Simulation summary

With PBEsol, we obtain for NaCl-type RbH a cell volume per atom of 26 Å³/atom. As measured, it has a volume of 27.35 Å³/atom (298 K, diffraction). With PET-OMAD-S (machine-learned potential), we obtain for D022 TaNi$_3$ (remark: without LO-TO splitting) a highest Γ-point phonon frequency of 244 cm^-1.